Calculated properties

r2SCAN meta-GGA gives CoPtNi2Si4 (space group Pm, monoclinic) (-2% biaxial strain in the (001) plane) a volume of 12.3 Å³/atom.
r2SCAN+rVV10 predicts that Ru3Si2 (space group P-6m2, hexagonal) has a volume of 14.5 Å³/atom.
DFT (PBE) gives InGa3N4 (space group P3m1) a volume of 12.8 Å³/atom.
GFN1-xTB (tight binding) predicts that Al7Ga2P3As6 (space group Cm, monoclinic) (-3% uniaxial strain along [100]) has a volume of 21.6 Å³/atom.
PBE+D3(BJ) predicts that BiTaTe4 (space group P-6m2, hexagonal) has a volume of 28.3 Å³/atom.
SevenNet-0 (machine-learned potential) predicts that SrAgFeO3 (space group P2/m) has a volume of 15.7 Å³/atom.
DFT (PBE) gives SrY2Si2 (space group P4mm, tetragonal) a volume of 36.9 Å³/atom.
DFT (PBEsol) predicts that In2AsSb (space group P-4m2) has a volume of 31.4 Å³/atom.
revPBE gives RuPd2Ni3Si3 (space group Amm2, orthorhombic) (-1.5% biaxial strain in the (001) plane) a volume of 12.7 Å³/atom.
LAK gives LaTaO4 (space group Cmmm, orthorhombic) a volume of 15.1 Å³/atom. Experimentally, LaTaO4 (Cmc21) has a volume of 13.72 Å³/atom (diffraction).
DFT (PBEsol) gives Al3P2Sb (space group P3m1, trigonal) a volume of 23.2 Å³/atom.
DFT (PBEsol) predicts that Ta3W2Ru5 (space group P4/mmm, tetragonal) has a volume of 15.1 Å³/atom.
rigid-ion Morse (force field) predicts that SiO2 (space group P6_322, hexagonal) (remark: doubtful) has a volume of 17.0 Å³/atom. As measured, SiO2 (P3121) has a volume of 12.56 Å³/atom (diffraction).
DFT (PBEsol) predicts that NaLiMn2O4 (space group P2, monoclinic) (-3% uniaxial strain along [001]) has a volume of 9.8 Å³/atom.
PBE+D3(BJ) predicts that HAlO2 (space group Cmc2_1, orthorhombic) has a volume of 8.0 Å³/atom. In experiments on it, the volume is 8.16 Å³/atom (diffraction).
rev-vdW-DF2 predicts that SiTe2 (space group I-42d, tetragonal) has a volume of 33.4 Å³/atom.
rev-vdW-DF2 predicts that Pb2SeTe (space group Pmn21) has a volume of 32.2 Å³/atom.
DFT-LDA predicts that SbFeNAs (space group R3m, rhombohedral) (remark: doubtful) has a volume of 14.8 Å³/atom.
PW91 gives CuPt-ordered In2PAs (space group R3m) a volume of 28.4 Å³/atom.
MACE-MPA-0+D3(BJ) (machine-learned potential) gives rhombohedral LaGaO3 (started as R-3c) a volume of 11.9 Å³/atom. Experiment gives it a volume of 11.91 Å³/atom (diffraction).
rSCAN predicts that spinel Sn3N4 (space group Fd-3m) has a volume of 13.1 Å³/atom.
PBE+D3(BJ) predicts that NdOI (space group P4/nmm, tetragonal) has a volume of 24.3 Å³/atom.
DFT (PBE) gives alpha-NiS (space group P6_3/mmc, hexagonal) (+2.4% biaxial strain in the (0001) plane) a volume of 13.7 Å³/atom. When unstrained NiS (P63/mmc) is measured, the volume is 13.71 Å³/atom (300 K, diffraction).
MACE-MPA-0 (machine-learned potential) gives TiHfCN (space group P4/mmm, tetragonal) (+2.25% biaxial strain in the (001) plane) a volume of 11.4 Å³/atom.
DFT (PBE) gives cubic Sr2ZnMoO6 a volume of 12.9 Å³/atom. When Sr2ZnMoO6 (I4/m) is measured, the volume is 12.46 Å³/atom (diffraction).
DFT (PBE) gives GaNbCGe (space group P3m1, trigonal) a volume of 17.5 Å³/atom.
PET-OMat-S (machine-learned potential) gives GaAlP2 (space group P3m1) a volume of 20.9 Å³/atom.
DFT (PBE) predicts that YCr2Ga3 (space group P6/mmm, hexagonal) has a volume of 17.9 Å³/atom.
PBE+D3(BJ) gives demicheleite-(Cl) (BiSCl) (space group Pnma) a volume of 25.3 Å³/atom. Experimentally, BiSCl (Pnma) has a volume of 25.33 Å³/atom (diffraction).
PET-OMat-S (machine-learned potential) predicts that ZnSiO3 (space group C2/m, monoclinic) (-2.25% uniaxial strain along [010]) has a volume of 9.7 Å³/atom. As measured, unstrained ZnSiO3 (C2/c) has a volume of 11.05 Å³/atom (diffraction).
DFT (PBEsol) gives FeCoPtRh (space group Pmmm) a volume of 12.8 Å³/atom.
DFT (PBEsol) predicts that ZrNb3O8 (space group C222) has a volume of 12.3 Å³/atom.